Simulation summary

We ran PET-OMAD-S (machine-learned potential) on YRu3Si2 (P6/mmm) (-1% biaxial strain in the (0001) plane) and found that its V/N is 15.5 Å^3/atom.
We ran GGA-PBE on GeO8Sn2Ti (Cmm2, orthorhombic) and found that its directional harmonic mean hole mass ⟨1/m_h*⟩⁻¹ is 1.606 m0.
When a two-dimensional crystal of molybdenum(IV) telluride (MoTe2) (+1% biaxial strain in its plane) is calculated with GGA-PBE (remark: without LO-TO splitting), the ω_max(Γ) is 282 cm^-1.
We ran rev-vdW-DF2 on MnPTe3 (C2/m) (-3% biaxial strain in the (001) plane, other dimensions held) and found that its mean nearest-neighbour (NN) spacing is 2.470 Å, its distance from phosphorus to the closest atom in its first coordination shell is 2.181 Å and its distance from phosphorus to the furthest atom in its first coordination sphere is 2.181 Å.
When ordered W0.5Mo0.5N (P3m1, trigonal) (+1.5% biaxial strain in the (0001) plane) is calculated with PET-OMat-S (machine-learned potential), the V/N is 10.4 Å^3/atom.
We ran r2SCAN+rVV10 on Li2MnCoP2 (P-4m2) (+1% biaxial strain in the (001) plane) and found that its mean density of states in a window of roughly ±0.2 eV centred on E_F is 0.474 states/eV per atom, its E_strained − E_unstrained is 1.663 meV per atom and its direction-averaged in-plane stress σ_ip (positive for tension) is 1.967 GPa.
When GeO2Pb (Cm, monoclinic) is calculated with vdW-DF-cx, the enthalpy of formation is -1.21 eV/atom.
We ran GGA-PBE on cubic zinc monosulfide (+4.5% shear strain between [110] and [001]) (remark: without LO-TO splitting) and found that its ω_max(Γ) is 270 cm^-1. In the lab, unstrained ZnS (F-43m) shows a highest zone-centre phonon of 276.9 cm⁻¹ (inelastic neutron scattering at room temperature).